DFT results

According to GGA-PBE, ScAlN2 (space group C2/m) has a calculated E_g (direct) of 2.432 eV. According to PBE0@PBE, thortveitite-type Mg2As2O7 (space group C2/m) (-3% biaxial strain in the (010) plane) has a calculated E_g (direct) of 5.954 eV. At the HSE level, CaSrO4 (space group I422) (fixed BaSrO4 cell) shows a calculated E_g (direct) of 4.444 eV. According to B3LYP, Zn3As2 (space group Ia-3) (-2% biaxial strain in the (001) plane) (remark: doubtful: the step to a band edge, which was taken from another method's bands, may not hold here) has a calculated E_g (direct) of 1.095 eV. In the lab, unstrained Zn3As2 (I41/acd) shows a band gap of 1.0 eV. At the GGA-PBE level, ZrGe2SiO8 (space group Immm) shows a calculated E_g (direct) of 2.028 eV. At the HSE06@PBE level, beta-cristobalite silica (space group Fd-3m) (uniaxially strained by +2.4% along [001]) shows a calculated E_g (direct) of 7.169 eV. Experimentally, unstrained SiO2 (P42/mnm) has an optical gap of 8.75 eV (single crystal, 290 K, optical absorption threshold). At the HSE level, InGaPAs (space group Pmm2) shows a calculated E_g (direct) of 0.890 eV. At the GFN1-xTB (tight binding) level, 4H-Si (space group P63/mmc) (+3% biaxial strain in the (11-20) plane, other dimensions held) shows a calculated E_g (direct) of 0.948 eV. Experimentally, unstrained Si (Fd-3m) has a smallest direct gap of 3.4 eV (298 K, at Γ).